DFT results

Within Stillinger-Weber (force field), the (11-20) surface of HgZn2Se2Te (P3m1) (8.4 Å film) is found to have a γ_surf of 0.69 J m⁻².
Within r2SCAN+SOC, a neutral Zn interstitial (Znᵢ) in ZnIr₂Y₃Mg₃ (P31m) (27-atom cell, from the pure elements) (remark: doubtful: it includes the strain energy of another functional's geometry) is found to have a formation enthalpy of 1.67 eV.
Within MACE-MPA-0 (machine-learned potential), Ti6NO2 (P-31m) is found to have a compression modulus of 188 GPa.
Within AM05, Zn₃MgS₂Se₂ (P3m1) is found to have a calculated largest gap near EF of 1.424 eV and a calculated energy of the lowest unoccupied state relative to the highest occupied state of 1.424 eV.
Within HSE06, KMnF3 (I4/mcm) (remark: not the ground state) is found to have a maximum site-projected spin moment of 4.651 μ_B. In experiments on KMnF3 (Pnma), the ordered moment is 4.8 μB (for Mn, 10 K, neutron powder diffraction).
Within r2SCAN, a Na atom occupying a Cr lattice site (NaCr) in C15 Cr₂Ti (1 in 16) is found to have a ΔE_sub of 5.32 eV.
The (100) surface of MoNi4 (I4/m) (8.5 Å film) was studied in r2SCAN, where its average nearest-neighbor distance equals 2.430 angstrom, its film thickness t from the outermost nuclear positions equals 7.596 angstrom and its shortest interatomic distance d_min equals 2.385 angstrom.
Sn₄AsSeS₂ (P2/m) was studied in HSE06, where its DOS within ~0.4 eV of EF equals 0.312 states/eV per atom.
A neutral Sb interstitial in LiMnSb (P4/nmm) (24-atom cell) was studied in optB88-vdW (remark: doubtful), where its net magnetic moment of the simulation cell (spin only) equals 0.413 μ_B and its maximum site-projected spin moment equals 3.718 μ_B.
A neutral C-on-N antisite in TiNb3C2N2 (I4/mmm) (32-atom cell, from the pure elements) was studied in PBEsol, where its formation enthalpy equals 1.25 eV.
A (11-20) thin film of RuB (about 7 Å thick) was studied in r2SCAN, where its WF equals 4.25 eV.
Au substituting for Ag in chalcopyrite AgGaS2 (I-42d) (1 in 8) was studied in r2SCAN, where its lattice parameter along the a axis equals 5.737 angstrom, its unit cell dimension c equals 10.43 angstrom, its mean distance between the dopant and its 4 nearest neighbours equals 2.525 angstrom and its relative change in volume per atom equals -0.245 %.
Within r2SCAN, Ni substituting for Pt (site 3 of 3) in Pt5P2 (C2/c) (3.33% Ni) is found to have a DOS within ~0.4 eV of EF of 0.405 states/eV per atom.
NiCoMn₂ (C2/m) was studied in r2SCAN, where its compression modulus equals 292 GPa.
Within r2SCAN, Y4HfZrAs5P (Cm) is found to have a ΔEf of -1.65 eV atom⁻¹.
a (010)-oriented Al₆CuCo₅ surface (Cmmm) (18.2 Å film) was studied in PBEsol, where its average nearest-neighbor distance equals 2.428 angstrom, its film thickness t from the outermost nuclear positions equals 16.50 angstrom and its shortest interatomic distance d_min equals 2.348 angstrom.
Within PBEsol, a Cl atom occupying an O lattice site (ClO) in IrCs₃O₄ (I4/mmm) (1 in 16) (remark: doubtful: the moment doesn't fit the electron count, so bands are partly filled on this k-mesh) is found to have a net magnetic moment of the simulation cell (spin only) of 5.194 μ_B and a maximum site-projected spin moment of 0.762 μ_B.
An As atom occupying a Te lattice site (AsTe) (site 2 of 2) in Ge₇S₃Se₂Te₂ (P1) (1 in 4) was studied in vdW-DF3-opt2 (remark: doubtful: it includes the strain energy of another functional's geometry), where its ΔE_sub equals 0.44 eV.
Within PBEsol, a (110)-oriented Sn₅SSe₄ surface (C2/m) (7.9 Å film) (remark: doubtful: the cell, or its vacuum, may be too small for this result) is found to have a γ_surf of 0.39 J m⁻².
An Ag atom occupying a Bi lattice site (AgBi) in skippenite (Bi₂Se₂Te) (1 in 14) was studied in HSE06+D3(BJ) (remark: doubtful: it includes the strain energy of another functional's geometry), where its ΔE_sub equals 1.76 eV.
Within r2SCAN, a (110)-oriented AlMn₂Mo surface (Fm-3m) (8.2 Å film) (remark: doubtful) is found to have a magnetization M of 1.48 μB/atom.
NbTa₂HfN₄ (P3m1) was studied in PET-OMat-S (machine-learned potential), where its G_VRH equals 162.0 GPa, its Hill Young's modulus EH equals 416.3 GPa, its C11 equals 544.8 GPa, its C12 equals 210.9 GPa, its C13 equals 209.2 GPa and its C33 equals 554.4 GPa.
Within LDA, a neutral vacancy on the H sublattice (VH) in Ca₂NH (R-3m) (28-atom cell) is found to have a net magnetic moment of the simulation cell (spin only) of 1.003 μ_B and a maximum site-projected spin moment of 0.049 μ_B.
A neutral interstitial H atom (Hᵢ) in RuCs₂Cl₂Br₄ (I4/mmm) (36-atom cell) was studied in LDA, where its DOS within ~0.4 eV of EF equals 0.502 states/eV per atom, its spin polarisation near the Fermi level equals -67.79 %, its net magnetic moment of the simulation cell (spin only) equals 7.066 μ_B and its maximum site-projected spin moment equals 1.308 μ_B.